Computed values

formula & space group & system & method & remark & result & experiment \\
\hline
hexagonal Li₆MgO₄ & P6₃mc & - & PBE+D3(BJ) & - & conduction-band effective mass 0.57 m0 & - \\
rock-salt SrO & - & - & PET-MAD-S 1.6+D3(BJ) (machine-learned potential) & - & average volume per atom 17.0 Å3/atom & volume 17.18 Å³/atom (diffraction) \\
Ge₂SeS & - & 2D sheet & HSEsol & - & calculated minimum direct band gap 1.517 eV & - \\
PbBi & C2/m & -1% uniaxial strain along [100] & PET-OMAD-S (machine-learned potential) & doubtful: it relaxed to a cell whose proportions differ from the given one's by over 8% & average volume per atom 32.9 Å3/atom & - \\